Crystal	Space group	Case	Method	Remark	Result	experiment
titanium bismuth oxide TiBiO3	Pm-3m, #221	-	PET-OMat-S (machine-learned potential)	-	bulk modulus B0 179 GPa	-
C2H6N4Se2	P2_1/c, #14	at 4.5 GPa	rVV10	-	volume 9.8 Å³ per atom	-
chalcopyrite magnesium silicon diphosphide	-	+1% uniaxial strain parallel to [100]	DD-PBE0	-	calculated lowest direct bandgap 1.872 eV; optical transition energy (median) 5.317 eV	unstrained MgSiP2 (I-42d): band gap = 2.2 eV
yttrium scandium indium nitride YSc2In2N5	R3m, #160	-	LDA	-	calculated Eg 0.60 eV	-
Ga2CuPS2	I-4m2, #119	+4.5% strain along [001], no Poisson relaxation	r²SCAN	-	calculated lowest direct bandgap 0.693 eV	-
CoCu intermetallic	P3m1, #156	at 2 GPa	r2SCAN+rVV10	-	DOS within ~0.2 eV of EF 0.430 states/eV per atom; ⟨vF⟩ 5.926 10⁵ m/s; spin polarisation in the vicinity of the Fermi level -37.90 %; maximum atom-resolved spin moment 1.795 Bohr magnetons	-
LiAcFeH6	P3m1	-	B3LYP	-	calculated Eg 3.13 eV	-
PdNi5 intermetallic	C2/m, #12	without spin polarization	r²SCAN	doubtful: it includes the strain energy of another functional's geometry	relative energy E_rel (FM-initialized state taken as zero) 131.6 meV per Ni atom	-
cesium silver sulfide CsAgS3	C2/c, #15	-1% isotropic strain within the (001) plane	LDA	-	calculated Eg 1.38 eV	-
ZrIr6Al intermetallic	P4/mmm, #123	-	PBEsol	-	bulk modulus B0 302 GPa	-
MnCrF5	C2/c	-	HSEsol	-	magnetic moment 1.14 μB per atom	-
Li2Ba2AsBi	P-6m2, #187	lattice parameters set to Li2Ba2SbBi values	PBE0	-	calculated lowest direct bandgap 1.786 eV	-
chalcopyrite magnesium silicon arsenide	-	-3% isotropic strain within the (100) plane	SevenNet-0 (machine-learned potential)	-	volume 23.5 Å³ per atom	-
Ag4Cu3Al	I4/mmm	+3.6% uniaxial strain along [001]	SevenNet-0 (machine-learned potential)	-	total energy per atom referenced to zero strain 2.305 meV/atom; uniaxial stress (+ tensile, − compressive) 1.463 GPa	-
CeAu2Ga2 intermetallic	I4/mmm, #139	-	PBEsol	-	formation enthalpy -0.57 eV/atom	-
Cd2Na2AsP	P-4m2, #115	-	HSE06	doubtful: it includes the strain energy of another functional's geometry	formation enthalpy -0.39 eV/atom	-